monoclinic Ga4Al2P3N3 (Pm) was studied in DFT-PBEsol (remark: doubtful), where its elastic Debye temperature equals 448.6 K. orthorhombic Hf2TiRuN4 (Pmmm) was studied in DFT-PBE, where its elastic Debye temperature equals 464.6 K. Within DFT-PBEsol, monoclinic Ba2LaNbO6 (C2/m) is found to have an elastic Debye temperature of 342.4 K. tetragonal Pd3Fe (I4/mmm) was studied in MACE-MPA-0 (machine-learned potential), where its elastic Debye temperature equals 340.0 K. rhombohedral GaAl4As5 (R3m) was studied in PET-OMat-S (machine-learned potential), where its elastic Debye temperature equals 369.1 K. GeSi3 (R-3m) was studied in DFT (LDA), where its elastic Debye temperature equals 524.1 K. Al2PAs (P-4m2) was studied in DFT-PBE, where its elastic Debye temperature equals 453.6 K. zinc blende CdTe was studied in PET-OMat-S (machine-learned potential), where its elastic Debye temperature equals 153.4 K. Experimentally, CdTe (F-43m) has a Debye temperature of 160 K (cubic). Within DFT (LDA), CuSbCl4 (P2/m) is found to have an elastic Debye temperature of 195.4 K. Within SevenNet-0 (machine-learned potential), tetragonal Sr2SnPbO6 (P4mm) is found to have an elastic Debye temperature of 381.6 K. rhombohedral SnSi5N8 (R-3m) was studied in DFT-PBEsol, where its elastic Debye temperature equals 1040 K. Within DFT-PBE, WMo3N4 (C2/m) is found to have an elastic Debye temperature of 697.8 K. tetragonal LaSc2S4Cl (P4/mmm) was studied in DFT (r2SCAN), where its elastic Debye temperature equals 272.4 K. Within DFT-PBEsol, tetragonal Li2TaNbO6 (P4/m) is found to have an elastic Debye temperature of 627.6 K. rhombohedral ScInAl2O6 (R3) was studied in DFT-PBEsol, where its elastic Debye temperature equals 682.0 K. hcp Cu was studied in GFN1-xTB (tight binding), where its elastic Debye temperature equals 219.4 K. In the lab, Cu (Fm-3m) shows a Debye temperature of 342 K (value at absolute zero). orthorhombic MnFeCo (Fmm2) was studied in MEAM (force field), where its elastic Debye temperature equals 390.2 K. tetragonal HfZrN2 (P4/mmm) was studied in DFT (r2SCAN), where its elastic Debye temperature equals 573.6 K. Within DFT (LDA), cubic perovskite PbTiO3 (starting symmetry: Pmmm) is found to have an elastic Debye temperature of 512.9 K. Measurements on PbTiO3 (P4mm) find a Debye temperature of 337 K (polycrystal, calorimetric, specific heat). trigonal In2GaAl3As6 (P3m1) was studied in DFT-PBE, where its elastic Debye temperature equals 304.3 K. Within DFT (r2SCAN), Al2NP (Ima2) (remark: doubtful) is found to have an elastic Debye temperature of 677.4 K. tetragonal TaIrCo2 (P4/mmm) was studied in DFT-PBEsol, where its elastic Debye temperature equals 457.1 K. Within PET-MAD-S 1.6 (machine-learned potential), monoclinic Al4PAs2Sb (Pm) is found to have an elastic Debye temperature of 369.4 K. In2AlAs3 (Pm) was studied in MACE-MPA-0 (machine-learned potential), where its elastic Debye temperature equals 246.3 K. MoSi2-type Ti2Zn was studied in DFT-PBE, where its elastic Debye temperature equals 389.1 K. Within DFT-PBEsol, hexagonal Mg2Pt3O8 (P63mc) is found to have an elastic Debye temperature of 379.6 K. Within r2SCAN+D4, GaAlSb2 (R3m) is found to have an elastic Debye temperature of 283.1 K. Within DFT-PBE, tetragonal VMoC2 (P4/mmm) (in the VNbC2 lattice) is found to have an elastic Debye temperature of 749.5 K. Within DFT (LDA), rhombohedral Sn2Ge5C (R3m) is found to have an elastic Debye temperature of 344.0 K. Within DFT-PBEsol, hexagonal NbC (P-6m2) is found to have an elastic Debye temperature of 551.6 K. In the lab, NbC (NaCl type, Fm-3m) shows a Debye temperature of 740 K (from elastic constants). fcc Co was studied in DFT-PBEsol, where its elastic Debye temperature equals 531.3 K. In the lab, Co (Fm-3m) shows a Debye temperature of 410 K (cubic). Within PET-MAD-S 1.6 (machine-learned potential), rock-salt HgTe (Fm-3m) is found to have an elastic Debye temperature of 153.7 K. Measurements on HgTe (sphalerite, F-43m) find a Debye temperature of 142 K (0 K).